Simulation summary

Formula & Space group & Case & Method & Remark & Result & measured \\
\hline
SnSi5 & #157 & - & GFN1-xTB (tight binding) & - & cell volume per atom 23.3 Å3/atom & - \\
InGa2P3 & #156 & +1.5% biaxial strain in the (0001) plane & PET-OMAD-S (machine-learned potential) & - & total energy per atom referenced to zero strain 4.587 meV/atom; direction-averaged in-plane stress σip (positive for tension) 2.215 GPa & - \\
Li4V5O12 & #147 & - & PBE+U & - & largest atomic spin magnetic moment 1.790 μ_B & - \\
Mg3S2Se & #119 & - & GGA-PBEsol & - & polycrystalline shear modulus in the Voigt-Reuss-Hill approximation 16.94 GPa; Hill-averaged Young's modulus 46.04 GPa; elastic stiffness c11 83.43 GPa; elastic stiffness c12 31.85 GPa; elastic stiffness c13 48.16 GPa & - \\
Mg5Hg3S4Se4 & #160 & -3% biaxial strain in the (0001) plane & GGA-PBE & - & strain along the (0001) plane normal 2.506 % & - \\
SiGe3 & #156 & - & GGA-PBEsol & doubtful: the gap is so narrow that the bands may be crossed or inverted & calculated bandgap 0.03 eV & - \\
Au3Ag3Sn2 & #187 & - & GGA-PBE & - & E_form -0.05 eV per atom & - \\
Hf2ZrSiO8 & #119 & - & GW (G0W0 from PBE) & - & calculated bandgap 5.91 eV & - \\
Pt & - & +2.4% biaxial strain in the (111) plane & GFN1-xTB (tight binding) & - & cell volume per atom 17.3 Å3/atom & unstrained Pt (Fm-3m): volume = 15.09 Å³/atom (diffraction) \\
TaNbRu6 & P4/mmm & +0.75% uniaxial strain along [100] & SCAN & - & density of states N(E) averaged over approximately EF ± 0.2 eV 1.112 states/eV per atom & - \\
Sm3Co2In9 & #12 & - & GGA-PBE & - & unit-cell edge length a 16.95 Å; b lattice parameter 4.639 Å; lattice constant c 10.71 Å; β (conventional cell) 129.1 deg & - \\
MgSnS2 & P4mm & - & DFT-LDA & doubtful: the cell is unstable against strain in DFT & elastic stiffness c11 -100.9 GPa; elastic stiffness c12 263.0 GPa; elastic stiffness c13 4.00 GPa; elastic stiffness c33 37.94 GPa; elastic stiffness c44 0.85 GPa & - \\